Formula & Symmetry & System & lab value & Functional & Remark & Result \\
\hline
Hf4S7Se & P3m1 & -2.25% biaxial strain in the (0001) plane, other dimensions held & - & revPBE & - & directionally averaged hole effective mass (harmonic mean) 0.322 m_e \\
Ca2TiSnO6 & P4/mmm & - & - & DFT-PBE & - & directionally averaged hole effective mass (harmonic mean) 1.225 m_e \\
ZrTi3O8 & C222 & +1.5% uniaxial strain along [010], other dimensions held & - & DFT-PBE & doubtful & directionally averaged hole effective mass (harmonic mean) 2.866 m_e \\
MgSnNb2O8 & Amm2 & - & - & DFT-PBE & - & directionally averaged hole effective mass (harmonic mean) 1.556 m_e \\
manganese aluminate spinel & Fd-3m, no. 227 & - & - & LDA+U & doubtful & directionally averaged hole effective mass (harmonic mean) 1.658 m_e \\
GeO8Si2Sn & P3, no. 143 & (0001) plane strained biaxially by +0.8% & - & DFT-PBE & - & directionally averaged hole effective mass (harmonic mean) 2.635 m_e; E(ε) − E(0) 0.196 meV per atom; avg. in-plane stress (+ = tension) 0.473 GPa \\
KMgSb & P4/nmm & -4.5% biaxial strain in the (110) plane & - & r2SCAN+D4 & doubtful & directionally averaged hole effective mass (harmonic mean) 0.580 m_e \\
4H-silicon carbide & P63mc, no. 186 & +2.4% [1-100] uniaxial strain, lateral dimensions fixed & unstrained SiC (4H, P63mc): hole mass 1 m_e (density-of-states) & DFT (LDA) & - & directionally averaged hole effective mass (harmonic mean) 0.595 m_e \\
Li2SiO3 (lithium metasilicate) & Cmc21, no. 36 & (001) plane strained biaxially by -3.6% & - & DFT (LDA) & - & directionally averaged hole effective mass (harmonic mean) 2.865 m_e \\
8H-zinc sulfide & P63mc, no. 186 & - & ZnS (phase not stated): hole mass 0.58 m_e & DFT-PBE & - & directionally averaged hole effective mass (harmonic mean) 0.396 m_e \\
LiNaNbO6Ta & R3, no. 146 & ε_[1-100] = -0.5%, uniaxial & - & RPBE & - & directionally averaged hole effective mass (harmonic mean) 2.901 m_e \\
LuAl3O6 & R3 & - & - & DFT-r2SCAN & - & directionally averaged hole effective mass (harmonic mean) 2.449 m_e \\
InO6PSr2 & Fm-3m, no. 225 & - & - & DFT-r2SCAN & doubtful & directionally averaged hole effective mass (harmonic mean) 1.067 m_e \\
Pb5SSe4 & R-3m, no. 166 & - & - & DFT-PBE & doubtful & directionally averaged hole effective mass (harmonic mean) 0.126 m_e \\
Sb3AsS3 & R3m & on the lattice of Tl3AsS3 & - & rSCAN & - & directionally averaged hole effective mass (harmonic mean) 0.561 m_e \\
Hf3ZrO8 & P1 & - & - & DFT-PBEsol & doubtful & directionally averaged hole effective mass (harmonic mean) 2.638 m_e \\
In4TeSeS2 & - & sheet & - & PBEsol+D3(BJ) & - & directionally averaged hole effective mass (harmonic mean) 0.270 m_e \\
monoclinic InSe & C2/m & - & InSe (gamma-rhombohedral, R3m): hole mass 0.17 m_e (along c, quoted measured value from earlier work) & LDA (VWN) & - & directionally averaged hole effective mass (harmonic mean) 0.261 m_e \\
SeTeW & - & nanosheet, uniaxial strain of +1% in the sheet plane, transverse to the shortest primitive vector & - & GLLB-SC & - & directionally averaged hole effective mass (harmonic mean) 0.431 m_e \\
O6SnTiZn2 & R3, no. 146 & ε_[0001] = +1%, uniaxial & - & vdW-DF2 & doubtful & directionally averaged hole effective mass (harmonic mean) 2.992 m_e \\
Mo2SSe3 & - & nanosheet, isotropic in-plane strain of +0.8% & - & DFT-r2SCAN & doubtful & directionally averaged hole effective mass (harmonic mean) 3.099 m_e \\
Al4As3Ga2Sb3 & Cm, no. 8 & - & - & mBJ & doubtful & directionally averaged hole effective mass (harmonic mean) 0.238 m_e \\
Ce3O8Zr & C2/m, no. 12 & (100) plane strained biaxially by -0.75% & - & DFT-PBEsol & doubtful & directionally averaged hole effective mass (harmonic mean) 1.849 m_e \\
InO3Sc & C2/m, no. 12 & using the InGaO3 cell parameters & - & DFT (LDA) & - & directionally averaged hole effective mass (harmonic mean) 2.177 m_e \\